With HSE06@PBE, we obtain for a neutral O vacancy (site 5 of 6) in La3YO6 (space group P3m1) (30-atom cell) a calculated widest gap in the density of states around E_F of 3.780 eV and a calculated E_gap (HOMO-LUMO) of 1.379 eV.
Calculations on a neutral missing aluminum atom in Ba₂AlTaO₆ (barium aluminum tantalate) (space group #123) (40-atom cell) with PBEsol yield a calculated widest gap in the density of states around E_F of 1.046 eV and a calculated E_gap (HOMO-LUMO) of 0.000 eV.
Calculations on a neutral H interstitial in MoSTe (space group Cm) (27-atom cell) with LDA yield a calculated widest gap in the density of states around E_F of 0.718 eV and a calculated E_gap (HOMO-LUMO) of 0.000 eV.
Calculations on a neutral missing iodine atom (8-fold site) in Li₄SrSe₂I₂ (space group #123) (36-atom cell) with PBEsol yield a calculated widest gap in the density of states around E_F of 1.601 eV and a calculated E_gap (HOMO-LUMO) of 0.020 eV.
With r2SCAN+D4, we obtain for Zn₄SeS₃ (space group #215) a calculated widest gap in the density of states around E_F of 2.446 eV and a calculated E_gap (HOMO-LUMO) of 2.446 eV.
With LDA, we obtain for a neutral Se vacancy in Mn2SeTe (space group Cm) (32-atom cell) a calculated widest gap in the density of states around E_F of 0.587 eV and a calculated E_gap (HOMO-LUMO) of 0.587 eV. Experimentally, Mn2SeTe (alloy, P63mc) has a band gap of 2.7 eV (film, UV-visible optical transmission).
Calculations on W2S3Se (space group P3m1) with HSE06@PBE yield a calculated widest gap in the density of states around E_F of 1.370 eV and a calculated E_gap (HOMO-LUMO) of 1.370 eV.
With optB88-vdW, we obtain for a sheet of NbSe₂Br₂ a calculated widest gap in the density of states around E_F of 1.084 eV and a calculated E_gap (HOMO-LUMO) of 1.084 eV.
Calculations on Ti substituting for Fe in rhombohedral BiFeO3 (space group R3c) (1 in 6) with HSE06 yield a calculated widest gap in the density of states around E_F of 1.542 eV, a calculated E_gap (HOMO-LUMO) of 0.481 eV, a net spin magnetisation per cell of 4 μ_B and a maximum local spin moment of 3.992 μ_B.
Calculations on Ca substituting for Sc (site 3 of 3) in Sc3InN4 (space group P2/c) (8.33% Ca) with r2SCAN yield a calculated widest gap in the density of states around E_F of 1.557 eV and a calculated E_gap (HOMO-LUMO) of 0.000 eV.
Calculations on neutral germanium on the carbon site (next to 1 Ge and 3 Si) in GeSiC₂ (space group #160) (28-atom cell) with r2SCAN yield a calculated widest gap in the density of states around E_F of 1.557 eV and a calculated E_gap (HOMO-LUMO) of 1.557 eV.
With HSE06, we obtain for zinc incorporated on the aluminum sublattice in ScAlIn₂O₆ (space group #146) (1 in 4) a calculated widest gap in the density of states around E_F of 3.748 eV, a calculated E_gap (HOMO-LUMO) of 0.000 eV, a net spin magnetisation per cell of 1 μ_B and a maximum local spin moment of 0.154 μ_B.
Calculations on a neutral missing scandium atom in GaSc₃N₄ (space group #215) (32-atom cell) with PBE yield a calculated widest gap in the density of states around E_F of 1.288 eV and a calculated E_gap (HOMO-LUMO) of 0.439 eV.
With mBJ, we obtain for Li3AlH6 (space group R-3) a calculated widest gap in the density of states around E_F of 5.623 eV and a calculated E_gap (HOMO-LUMO) of 5.623 eV.
Calculations on GaAl₄P₅ (space group #82) with PBE0 yield a calculated widest gap in the density of states around E_F of 3.024 eV and a calculated E_gap (HOMO-LUMO) of 3.024 eV.
With PBE+D3(BJ), we obtain for neutral lithium in an interstitial position in Ge₂SiN₄ (space group #122) (28-atom cell) a calculated widest gap in the density of states around E_F of 2.005 eV and a calculated E_gap (HOMO-LUMO) of 0.000 eV.
Calculations on a neutral missing tin atom (site 3 of 3) in MgSn₃Zn₂O₆ (space group #6) (24-atom cell) with r2SCAN0 yield a calculated widest gap in the density of states around E_F of 2.357 eV and a calculated E_gap (HOMO-LUMO) of 2.357 eV.
Calculations on mercury incorporated on the boron sublattice in GaB₂Al₃N₆ (space group #157) (16.7% Hg) with PBEsol (remark: doubtful: the moment doesn't fit the electron count, so bands are partly filled on this k-mesh) yield a calculated widest gap in the density of states around E_F of 2.466 eV and a calculated E_gap (HOMO-LUMO) of 0.000 eV.
Calculations on a neutral S vacancy (site 4 of 5) in CdMg4S5 (space group Cm) (30-atom cell) with HSE06@PBE yield a calculated widest gap in the density of states around E_F of 2.994 eV and a calculated E_gap (HOMO-LUMO) of 2.994 eV.
With PW91, we obtain for a neutral Zn vacancy (site 4 of 6) in MgZn3O4 (space group P3m1) (48-atom cell) (remark: doubtful: the moment doesn't fit the electron count, so bands are partly filled on this k-mesh) a calculated widest gap in the density of states around E_F of 1.188 eV and a calculated E_gap (HOMO-LUMO) of 0.000 eV. Experimentally, Mg0.25Zn0.75O (alloy, wurtzite, P63mc) has a band gap of 3.8 eV (film, 300 K, optical absorption).
With HSE06, we obtain for Li substituting for C in a sheet of C (2.08% Li) (remark: doubtful: the k-mesh, or the interpolation on it, may be too coarse) a calculated widest gap in the density of states around E_F of 0.860 eV, a calculated E_gap (HOMO-LUMO) of 0.860 eV, a net spin magnetisation per cell of 1 μ_B and a maximum local spin moment of 0.253 μ_B.
With r2SCANh, we obtain for 2H delafossite silver cobalt oxide a calculated widest gap in the density of states around E_F of 2.259 eV and a calculated E_gap (HOMO-LUMO) of 2.259 eV.
With HSE06@PBE, we obtain for a neutral Sr interstitial in SrAl4O7 (space group C2/c) (24-atom cell) a calculated widest gap in the density of states around E_F of 3.494 eV and a calculated E_gap (HOMO-LUMO) of 3.494 eV. Measurements on SrAl4O7 (C2/c) find an optical gap of 5.11 eV (powder, doped with 15% Dy3+, combustion synthesis, UV absorption).
With PBE, we obtain for a neutral missing indium atom in CdInAlO₄ (space group #160) (28-atom cell) a calculated widest gap in the density of states around E_F of 1.222 eV and a calculated E_gap (HOMO-LUMO) of 0.000 eV.
With PBE, we obtain for neutral lithium in an interstitial position in Cs₂Rb₂Cl₃Br (space group #25) (under +0.8% of biaxial strain in the (100) plane ({110} on the underlying tetragonal axes), 32-atom cell) a calculated widest gap in the density of states around E_F of 4.415 eV and a calculated E_gap (HOMO-LUMO) of 0.000 eV.
Calculations on cerium incorporated on the indium sublattice in corundum-type indium oxide (1 in 12) with PBEsol0 (remark: doubtful: the moment doesn't fit the electron count, so bands are partly filled on this k-mesh) yield a calculated widest gap in the density of states around E_F of 2.503 eV, a calculated E_gap (HOMO-LUMO) of 0.000 eV, a net spin magnetisation per cell of 0.774 μ_B and a maximum local spin moment of 0.765 μ_B. Experimentally, undoped In2O3 (corundum (α), R-3c) has an optical gap of 3.7 eV.
With r2SCAN, we obtain for silicon incorporated on the aluminum sublattice (site 2 of 4) in InGaAl₂N₄ (space group #8) (1 in 8) a calculated widest gap in the density of states around E_F of 1.794 eV and a calculated E_gap (HOMO-LUMO) of 0.000 eV.
With HSE06@PBE, we obtain for Ga₄TeSe₂S (space group #156) a calculated widest gap in the density of states around E_F of 0.980 eV and a calculated E_gap (HOMO-LUMO) of 0.980 eV.
Calculations on InGaN2 (space group P3m1) with HSE06 yield a calculated widest gap in the density of states around E_F of 1.373 eV and a calculated E_gap (HOMO-LUMO) of 1.373 eV. Experiment gives In0.5Ga0.5N (alloy, wurtzite, P63mc) a band gap of 1.75 eV (film, 295 K, optical absorption).
With PBE, we obtain for a neutral missing silicon atom (site 3 of 3) in Ge₃Si₃N₈ (space group #6) (28-atom cell) a calculated widest gap in the density of states around E_F of 2.546 eV and a calculated E_gap (HOMO-LUMO) of 0.000 eV.
Calculations on the neutral oxygen self-interstitial in cubic strontium titanate (40-atom cell) with PBE yield a calculated widest gap in the density of states around E_F of 1.179 eV and a calculated E_gap (HOMO-LUMO) of 1.179 eV. Experimentally, undoped SrTiO3 (cubic perovskite, Pm-3m) has a band gap of 3.1 eV.
With PBEsol, we obtain for a neutral missing calcium atom in soluble anhydrite (calcium sulfate) (space group #180) (36-atom cell) a calculated widest gap in the density of states around E_F of 5.826 eV and a calculated E_gap (HOMO-LUMO) of 0.000 eV.